V-Ga compound V3Ga in P6_3/mmc, no. 194; LDA (remark: doubtful: it includes the strain energy of another functional's geometry); formation energy -0.07 eV per atom
ordered Ta0.5Nb0.5N in Pmm2, no. 25; PET-MAD-S 1.6 (machine-learned potential); bulk modulus 265 GPa
WSeTe, sheet, +2% biaxial strain in its plane; PBE; calculated band gap 1.13 eV
Ga4P3As in P-4m2, on the lattice of In4P3As; SevenNet-l3i5 (machine-learned potential) (remark: without LO-TO splitting); highest zone-center phonon frequency 266 cm⁻¹
Zn4ZrSb2As2 in P4/mmm, no. 123, (001) plane strained biaxially by -1.5%; PET-OMAD-S (machine-learned potential); energy relative to the unstrained cell 3.090 meV/atom; mean in-plane stress, positive in tension -1.527 GPa
Gd2PtAl6Si4 in R-3m; PBE+U; volume 19.8 Å³ per atom [experiment: volume = 19.64 Å³/atom (293 K, diffraction)]
Ca2PbO4 (calcium lead oxide) in Pbam, no. 55; HSE06@PBE; calculated smallest direct gap 2.997 eV
TiRu3O8 in P2/m, -2% biaxial strain in the (001) plane; r2SCAN+D3(BJ); density of states within about 0.4 eV of the Fermi level 0.574 states/eV per atom
tetragonal HfO2, under an applied pressure of 4 GPa; PBE0@PBE; calculated band gap 7.21 eV [experiment: HfO2 (phase not stated) at ambient pressure: band gap = 5.8 eV]
HfSnO4 (hafnium tin oxide) in Cmmm, no. 65; HSE06@PBE; calculated smallest direct gap 4.371 eV
YSc2GaN4 (yttrium scandium gallium nitride) in I4/mmm, no. 139; r2SCAN+D3(BJ); calculated band gap 0.89 eV
AgAl5Te8 in F-43m; PET-MAD-S 1.6 (machine-learned potential); shear modulus (Hill average) 19.55 GPa; Young's modulus (Hill average) 52.46 GPa; elastic constant C11 66.90 GPa; elastic constant C12 49.30 GPa; elastic constant C44 33.10 GPa; Poisson's ratio (Hill average) 0.342